Calculated properties

According to HSE06@PBE, a (010)-oriented C1 Cl2 N2 Sr2 surface (C2/m) (6.3 Å film) has a computed band-gap energy of 4.08 eV.
At the PBEsol level, the (11-20) surface of CdHgSSe (R3m) (8.5 Å film) shows a CBM depth below vacuum of 4.64 eV.
At the r2SCAN+SOC level, a (10-10)-oriented Al1 As3 Ga1 In1 surface (P63mc) (10.6 Å film) (remark: doubtful: it includes the strain energy of another functional's geometry) shows a surface formation energy of 0.57 J m-2.
At the HSEsol level, a substitutional Bi impurity at the Zr site (site 1 of 2) in a sheet of Br1 Cl1 N2 Zr2 (1 in 8) shows a computed largest energy gap near the Fermi level of 2.159 eV, a computed E_gap (HOMO-LUMO) of 0.442 eV and a maximum local spin moment of 0.121 Bohr magnetons.
At the PBEsol level, HfZrNb2O8 (I-42m) shows a mean atomic volume of 10.6 Å3/atom.
According to PBE, the (10-10) face of gallium selenide (GaSe) (P63/mmc) (6.5 Å film) has a surface formation energy of 0.27 J m-2.
At the SevenNet-l3i5+D3(BJ) (machine-learned potential) level, lithium bismuthate (LiBiO3) (R-3c) shows a ΔHf of -1.27 eV atom⁻¹.
According to AM05, C substituting for N (site 2 of 6) in YScInN3 (Cm) (1 in 12) has a net spin magnetization integrated over the cell of 0.918 Bohr magnetons and a maximum local spin moment of 0.201 Bohr magnetons.
According to mBJ, O substituting for N (site 1 of 6) in InAl5N6 (Cm) (1 in 18) has a computed largest energy gap near the Fermi level of 3.134 eV and a computed E_gap (HOMO-LUMO) of 0.000 eV.
According to PBE+D3(BJ), In substituting for Mo in WMoSSe3 (P3m1) (1 in 4) (remark: doubtful) has a net spin magnetization integrated over the cell of 0.446 Bohr magnetons and a maximum local spin moment of 0.092 Bohr magnetons.
At the HSE06@PBE level, a substitutional As impurity at the P site (next to 1 Al and 3 Ga) in Al1 Ga2 In2 P5 (Cm) (1 in 15) shows a computed largest energy gap near the Fermi level of 2.041 eV and a computed E_gap (HOMO-LUMO) of 2.041 eV.
According to r2SCAN+SOC, a (10-10)-oriented In1 La1 Pt1 surface (P-62m) (13.4 Å film) has a work function Φ of 2.93 eV.
At the PBE level, a (10-10)-oriented C1 Hf2 N2 Zr1 surface (P-3m1) (8.4 Å film) (remark: doubtful: it includes the strain energy of another functional's geometry) shows a surface formation energy of 2.82 J m-2.
According to PBEsol, a (11-20)-oriented Ag1 Cr1 Te2 surface (P-3m1) (6.3 Å film) has a surface formation energy of 0.62 J m-2.
At the LDA level, a neutral Sc monovacancy (site 1 of 2) in ordered Sc0.5In0.5N (P-3m1) (36-atom cell) (remark: doubtful) shows a net spin magnetization integrated over the cell of 1 Bohr magnetons.
According to r2SCAN, the (110) surface of NaI (Fm-3m) (9.1 Å film) has a surface formation energy of 0.23 J m-2.
At the AM05 level, a (100)-oriented C1 Hf6 N5 surface (C2/m) (20.3 Å film) shows a work function Φ of 2.02 eV.
According to PBE, a (100)-oriented ordered Hf0.5Ti0.5O2 surface (P21) (4.9 Å film) has a CBM depth below vacuum of 4.65 eV.
At the r2SCAN level, a (110)-oriented B2 nickel monoaluminide surface (4.1 Å film) shows a mean density of states in a window of roughly ±0.2 eV centred on EF of 0.663 states/eV per atom.
At the PBE+D3(BJ) level, an isolated sheet of ordered GaSe0.5S0.5 (P3m1) (2 layers) (remark: doubtful) shows a CBM depth below vacuum of 3.73 eV.
According to LDA, a (110)-oriented Al1 Cu1 Ni1 surface (F-43m) (9.9 Å film) (remark: doubtful: it includes the strain energy of another functional's geometry) has a surface formation energy of 1.57 J m-2.
At the PBEsol level, a (110)-oriented Co1 Nb1 Pb1 surface (F-43m) (8.5 Å film) shows a work function Φ of 4.28 eV.
At the PBE level, hexagonal tungsten(VI) oxide (P6/mmm) shows a lattice parameter a of 7.433 Å, a unit-cell edge length c of 3.821 Å, a crystal density of 6.317 g/cc, a mean NN distance of 1.912 Å and a minimum interatomic distance of 1.911 Å. Measurements on WO3 (P6/mmm) find a = 7.298, c = 3.899 Å (diffraction). Measurements on WO3 (P21/c) find a density of 7.16 g/cm³ (specific gravity).
At the HSE06@PBE level, a (110)-oriented H6 Na2 Pt1 surface (Fm-3m) (7.7 Å film) shows a computed band-gap energy of 4.71 eV.
At the PBEsol level, an isolated sheet of Mo1 Nb2 S4 Se4 Ta1 shows a work function Φ of 5.77 eV.
At the PBEsol level, a (001)-oriented film of Mo1 W2 (about 14 Å thick, with Ru for the outermost W) shows a mean NN distance of 2.631 Å, a geometric thickness (center to center of the outermost atoms) of 11.92 Å and a substituent–host nearest-neighbor distance in the film of 2.523 Å.
According to PBE, a (100)-oriented C1 N4 Si2 surface (Aea2) (11.1 Å film) has a mean NN distance of 1.487 Å, a film thickness t from the outermost nuclear positions of 9.561 Å and a minimum interatomic distance of 1.201 Å.
According to r2SCAN, Cd2 Mg1 Se1 Te2 (Cm) has a minimum interatomic distance of 2.562 Å.
According to PBEsol, a neutral S antisite on the Se site in S1 Se1 Tl1 Yb1 (R3m) (28-atom cell, from the pure elements) (remark: doubtful) has a formation energy of -0.22 eV.
According to PBE, the (110) face of molybdenum (Mo) (Im-3m) (17.9 Å film) has a surface formation energy of 2.82 J m-2. Experiment gives Mo (bcc, Im-3m) a mean surface energy of 2.2 J/m².
According to WC, Ge2 Si4 Ti3 (C222) has a mean density of states in a window of roughly ±0.4 eV centred on EF of 0.442 states/eV per atom.
According to MACE-MPA-0+D3(BJ) (machine-learned potential), a substitutional Sb impurity at the Sn site in kesterite-type CZTSe (1 in 4) has an energy of substitution of 1.06 eV.